formula; space group; system; lab value; theory; result
YCI; C2/m; -; -; PBE; formation energy -0.88 eV/atom
MgCo3O6; C2/m; -; -; r2SCAN+U; volume 9.8 Å³/atom
LiZn2InSe4; I-4; -; -; r2SCAN; "density 4.86 g/cm³; energy above competing phases 6 meV/atom; cohesive energy 3.07 eV/atom"
distrontium cuprate (Sr2CuO3); Immm; -; -; r2SCAN; "density 5.48 g/cm³; energy above competing phases -32 meV/atom; cohesive energy 4.99 eV/atom"
Mn3V3O10; P-1; -; -; r2SCAN+U; formation energy -2.31 eV/atom
Li2RhPb; P4/nmm; -; -; r2SCAN; "density 8.08 g/cm³; energy above competing phases -9 meV/atom; cohesive energy 3.19 eV/atom; states at Fermi level 0.45 per eV per atom"
KB2PO6; Fdd2; -; -; HSE06; calculated least direct gap 8.68 eV
MgAu3; I4/mmm; -; -; r2SCAN; "density 14.79 g/cm³; cohesive energy 3.40 eV/atom; states at Fermi level 0.24 per eV per atom"
Lu2BC2; I4/mmm; -; -; r2SCAN; volume 13.2 Å³/atom
Ga2HfTe4; R-3m; -; -; r2SCAN; magnetic moment 0.00 μB/atom
RbTiCl3; P63/mmc; -; -; r2SCAN+rVV10; "largest atomic moment 1.33 μB; lead of parallel spins over the best other order -122 meV per magnetic atom"
BaEu2PtO5; P4/mbm; -; -; the free ion's multiplets; free f ion's effective moment at 300 K 3.1 μB
Cs3Ag2O4; Cmcm; -; -; r2SCAN; formation energy -0.90 eV/atom
AgAuBr3Cl; Cc; -; -; HSE06; calculated band gap 1.42 eV
Sc6BeSbP; P-6; -; -; r2SCAN; "largest atomic moment 0.59 μB; magnetisation 0.38 T; size of the spin polarisation at Fermi level 47 %; lead of parallel spins over the best other order 24 meV per magnetic atom"
CuHgPS4; Pna21; -; -; DD-r2SCANH with spin-orbit coupling; excess of the least direct gap over the band gap by DD-r2SCANH 0.04 eV
lithium metasilicate (Li2SiO3); Cc; -; Li2SiO3 (Cmc21): density 2.52 g/cm³; HSE06; "calculated least direct gap 7.28 eV; density 2.53 g/cm³; energy above competing phases 37 meV/atom"
K2PtAs2; Cmcm; -; -; HSEsol; "calculated least direct gap 0.92 eV; calculated band gap with spin-orbit coupling 0.92 eV; density 5.12 g/cm³; energy above competing phases -31 meV/atom"
CaZr2OsCu2; P-3m1; -; -; r2SCAN; formation energy -0.17 eV/atom
HgAs2O6; P-31m; -; -; r2SCAN+rVV10; calculated least direct gap 2.29 eV
Li2CoS2; I212121; -; -; r2SCAN; "density 2.68 g/cm³; energy above competing phases 69 meV/atom; cohesive energy 3.80 eV/atom"
Li2NiO2; Immm; temperature: 300; -; r2SCAN+rVV10; "share of the heat-carrying phonons' scattering that is by four-phonon collisions at 300 K by the Boltzmann equation in r2SCAN 6 %; free path beyond which half of the heat is carried at 300 K by the Boltzmann equation in r2SCAN 49.8 nm"
Ti5GaSb2; I4/mcm; -; -; PBEsol+DMFT at 600 K with a fixed double counting, paramagnetic; "paramagnet's gap by DMFT 0.0 eV; mass enhancement by DMFT 1.2; electronic heat capacity coefficient γ by DMFT, per formula unit 16.2 mJ/(mol K²); largest instantaneous local moment along one axis by DMFT 1.68 μB; paramagnet's largest lasting local moment along one axis by DMFT 0.2 μB"
W2Ir6B; P-3m1; -; -; r2SCAN; volume 13.9 Å³/atom
BaCuAs; P-6m2; -; -; r2SCAN; calculated least direct gap 0.90 eV
RbVCl3; P63/mmc; -; ordered moment 2.3 μB (for V, extrapolated to 0 K); r2SCAN+U; "largest atomic moment 2.45 μB; magnetisation 0.00 T; lead of parallel spins over the best other order -113 meV per magnetic atom"
CaCoF5; C2/c; -; -; r2SCAN+U; calculated band gap 2.62 eV
zinc-blende ZnTe; -; -; -; DD-r2SCANH with spin-orbit coupling; excess of the least direct gap over the band gap by DD-r2SCANH 0.00 eV
potassium iodoplatinate (K2PtI6); R-3; -; K2PtI6 (P4/mnc): optical gap 1.36 eV (powder); HSE06; calculated least direct gap 1.58 eV
dibarium ferrite (Ba2Fe2O5); C2; (10-1) face; -; learned potential, on a structure that it relaxed and DFT didn't; "adsorption energy of H by a learned potential, which relaxed the structure -0.86 eV; adsorption energy of O by a learned potential, which relaxed the structure 1.98 eV; adsorption energy of OH by a learned potential, which relaxed the structure 0.34 eV; adsorption energy of OOH by a learned potential, which relaxed the structure 3.75 eV"
europium hafnate (Eu2Hf2O7); P-4m2; U: 5, valence: 3; -; r2SCAN+U, with Eu³⁺ and U = 5 eV; "position of the highest filled 4f level by r2SCAN+U -3.5 eV; position of the lowest empty 4f level by r2SCAN+U 2.2 eV"
ScVNi2H6; Amm2; -; -; r2SCAN; formation energy -0.32 eV/atom